{"compound": "TaP", "space_group": "I41md", "method": "PBE", "volume [Å³ per atom]": 15.9}
{"compound": "TiSi2C3", "space_group": "I-4m2", "system": "+2% biaxial strain in the (001) plane", "method": "PBEsol", "volume [Å³ per atom]": 11.4}
{"compound": "CsCl-type CuY", "method": "PET-OMAD-S (machine-learned potential)", "volume [Å³ per atom]": 20.1}
{"compound": "body-centered cubic Ba", "system": "ε_[111] = -2.4%, uniaxial", "method": "LDA", "volume [Å³ per atom]": 48.6, "measured": "unstrained Ba (Im-3m): volume = 63.44 Å³/atom (300 K, diffraction)"}
{"compound": "CuAl2-type AgIn2", "system": "+0.5% biaxial strain parallel to (001)", "method": "PET-MAD-S 1.6 (machine-learned potential)", "volume [Å³ per atom]": 22.6, "measured": "unstrained AgIn2 (I4/mcm): volume = 22.17 Å³/atom (diffraction)"}
{"compound": "marcasite-type OsAs2", "method": "PBEsol", "volume [Å³ per atom]": 16.9, "measured": "volume = 16.66 Å³/atom (298 K, diffraction)"}
{"compound": "beta-cristobalite SiO2", "space_group": "I-42d, No. 122", "method": "PET-OMAD-S (machine-learned potential)", "volume [Å³ per atom]": 15.2, "measured": "SiO2 (P3121): volume = 12.58 Å³/atom (diffraction)"}
{"compound": "face-centered cubic Rb", "method": "PBEsol", "volume [Å³ per atom]": 86.7, "measured": "Rb (Im-3m): volume = 87.10 Å³/atom (5 K, diffraction)"}
{"compound": "ordered Mg0.5Zn0.5O", "space_group": "I-42d, No. 122", "method": "r2SCAN", "volume [Å³ per atom]": 11.8}
{"compound": "PtS", "space_group": "P42/mmc, No. 131", "system": "-4.5% biaxial strain parallel to (001)", "method": "r2SCAN", "volume [Å³ per atom]": 17.7, "measured": "unstrained PtS (P42/mmc): volume = 18.36 Å³/atom (diffraction)"}
{"compound": "ordered Sn0.25Si0.75", "space_group": "P-4m2, No. 115", "system": "+1.5% biaxial strain parallel to (001)", "method": "PBEsol", "volume [Å³ per atom]": 23.6}
{"compound": "Ba3CdO4", "space_group": "Pm-3m, No. 221", "method": "LDA", "volume [Å³ per atom]": 18.7}
{"compound": "HfTa3Al2C2", "space_group": "P3m1", "method": "PBEsol", "volume [Å³ per atom]": 14.6}
{"compound": "ordered In0.25Ga0.75P", "space_group": "P-4m2, No. 115", "method": "LDA", "volume [Å³ per atom]": 21.1}
{"compound": "ZrCu", "space_group": "P4/nmm, No. 129", "method": "rVV10", "volume [Å³ per atom]": 17.9}
{"compound": "Sc2C", "space_group": "P-3m1, No. 164", "method": "PBEsol", "volume [Å³ per atom]": 17.5}